Simulation summary

DFT-r2SCAN run on double perovskite Ca₂FeOsO₆ (#14) finished: theoretical band gap with SOC = 0.82 eV [experiment: band gap = 1.2 eV]
r2SCAN's bands with HSE06's correction to the gap (with spin-orbit coupling) run on stannite Cu2CdSiTe4 (I-42m), temperature: 600, carriers: electrons, doping: 19 finished: theoretical band gap with SOC = 1.17 eV
DFT-HSE06 run on La9ErO15 (P1) (remark: 4f levels left out) finished: theoretical band gap with SOC = 5.30 eV
r2SCAN's bands with HSE06's correction to the gap (with spin-orbit coupling) run on ZnAlSbTe (R3m), temperature: 900, carriers: electrons, doping: 19 finished: theoretical band gap with SOC = 1.79 eV
r2SCAN's bands with HSE06+D3's correction to the gap (with spin-orbit coupling) run on tetragonal CdInAlTe₄ (#82), temperature: 900, carriers: electrons, doping: 19 finished: theoretical band gap with SOC = 1.76 eV
derived from HSE06 and from r2SCAN's bands fitted to HSE06's (with spin-orbit coupling) run on MgCdZn2Te4 (I-42m) finished: theoretical band gap with SOC = 1.96 eV
DFT-HSE06 run on orthorhombic TiSn₇O₁₆ (#71) finished: theoretical band gap with SOC = 3.39 eV
r2SCAN's bands with HSE06+D3's correction to the gap (with spin-orbit coupling) run on orthorhombic tin monosulfide (SnS) (#62), temperature: 300, carriers: holes, doping: 19 finished: theoretical band gap with SOC = 0.90 eV [experiment: band gap = 1.05 eV (alpha-SnS, orthorhombic Pnma)]
DFT-HSE06 run on rhombohedral Sr₆La₂Al₅Ta₃O₂₄ (#166) finished: theoretical band gap with SOC = 5.02 eV, mass per unit volume = 6.71 g/cc, energy above the convex hull of competing phases = 10 meV/atom
r2SCAN+U run on Mg6HgMnO8 (P4/mmm) finished: theoretical band gap with SOC = 0.23 eV
DFT-HSE06 run on rhombohedral ordered GeTe₀.₈₇₅Se₀.₁₂₅ (#160) finished: theoretical band gap with SOC = 0.53 eV
derived from HSE06 and from r2SCAN's bands fitted to HSE06's (with spin-orbit coupling) run on tetragonal Ba₃Sc₂O₆ (#139) finished: theoretical band gap with SOC = 3.43 eV
DFT-HSE06 run on trigonal Ba₄TiSn₃Si₁₂O₃₆ (#149) finished: theoretical band gap with SOC = 5.30 eV
DFT-r2SCAN run on rhombohedral PbSb₂Te₄ (#166), temperature: 600, carriers: holes, doping: 19 finished: theoretical band gap with SOC = 0.15 eV
r2SCANh run on monoclinic Hf₃TiSn₄O₁₂ (#6) finished: theoretical band gap with SOC = 3.30 eV, mass per unit volume = 7.48 g/cc, energy above the convex hull of competing phases = 154 meV/atom
derived from HSE06 and from r2SCAN's bands fitted to HSE06's (with spin-orbit coupling) run on tetragonal Rb₅AgI₄ (#139) finished: theoretical band gap with SOC = 2.19 eV
DFT-HSE06 run on Na3LiGa4Si8O24 (P2) finished: theoretical band gap with SOC = 6.41 eV, mass per unit volume = 3.83 g/cc, energy above the convex hull of competing phases = 21 meV/atom
derived from HSE06 and from r2SCAN's bands fitted to HSE06's (with spin-orbit coupling) run on cubic Cd₃BeTe₄ (#215) finished: theoretical band gap with SOC = 1.80 eV
r2SCAN's bands with HSE06+D3's correction to the gap (with spin-orbit coupling) run on CdI2-type silicon disulfide, temperature: 600, carriers: holes, doping: 19 finished: theoretical band gap with SOC = 2.22 eV
r2SCAN's bands with HSE06's correction to the gap (with spin-orbit coupling) run on orthorhombic BaMg₂O₃ (#71), temperature: 900, carriers: electrons, doping: 19 finished: theoretical band gap with SOC = 4.71 eV
DFT-HSE06 run on cubic ordered InAs₀.₈₇₅P₀.₁₂₅ (#216) finished: theoretical band gap with SOC = 0.42 eV
r2SCAN's bands with HSE06's correction to the gap (with spin-orbit coupling) run on orthorhombic CuAlSeS (#24), temperature: 600, carriers: holes, doping: 19 finished: theoretical band gap with SOC = 2.63 eV
r2SCAN's bands with HSE06's correction to the gap (with spin-orbit coupling) run on orthorhombic tin tungstate, temperature: 900, carriers: electrons, doping: 19 finished: theoretical band gap with SOC = 2.04 eV [experiment: SnWO4 (α (orthorhombic), Pnna): band gap = 1.7 eV (indirect, approximate)]
r2SCAN's bands with HSE06's correction to the gap (with spin-orbit coupling) run on tetragonal copper aluminum ditelluride (CuAlTe₂) (#122), temperature: 300, carriers: electrons, doping: 19 finished: theoretical band gap with SOC = 2.06 eV [experiment: band gap = 2.06 eV]
DFT-HSE06 run on Ca14CdZnO16 (P4/mmm) finished: theoretical band gap with SOC = 4.46 eV, mass per unit volume = 3.83 g/cc, energy above the convex hull of competing phases = 25 meV/atom
DFT-HSE06 run on tetragonal Ba₄Zr₃TiO₁₂ (#123) finished: theoretical band gap with SOC = 3.37 eV, mass per unit volume = 6.20 g/cc, energy above the convex hull of competing phases = 13 meV/atom
PBE0 run on triclinic Sr₄Hf₃TiO₁₂ (#2) finished: theoretical band gap with SOC = 5.12 eV, mass per unit volume = 7.08 g/cc, energy above the convex hull of competing phases = 14 meV/atom
HSE06 (with r2SCAN's spin-orbit coupling added) run on alpha-Bi₂O₂(SeO₃), gap: HSE06, wavelength: 589, thickness: 500 finished: theoretical band gap with SOC = 3.72 eV, theoretical difference between the minimum direct and fundamental band gaps including spin–orbit coupling = 0.10 eV
DFT-r2SCAN run on AgCd2AlSe4 (Pmn21), temperature: 300, carriers: holes, doping: 19 finished: theoretical band gap with SOC = 1.35 eV
HSE06 (with r2SCAN's spin-orbit coupling added) run on tetragonal Tl₂AlF₅ (#123), gap: HSE06, wavelength: 589, thickness: 500 finished: theoretical band gap with SOC = 4.68 eV, theoretical difference between the minimum direct and fundamental band gaps including spin–orbit coupling = 0.08 eV
r2SCAN's bands with HSE06's correction to the gap (with spin-orbit coupling) run on cubic cobalt antimony sulfide (CoSbS) (#198), temperature: 600, carriers: electrons, doping: 19 finished: theoretical band gap with SOC = 1.35 eV [experiment: CoSbS (Pbca): optical gap = 0.62 eV (roughly, below 200 K, by extrapolating the optical absorption edge, on a single crystal)]
r2SCAN's bands with HSE06+D3's correction to the gap (with spin-orbit coupling) run on orthorhombic PbHfS₃ (#62), temperature: 300, carriers: electrons, doping: 19 finished: theoretical band gap with SOC = 1.68 eV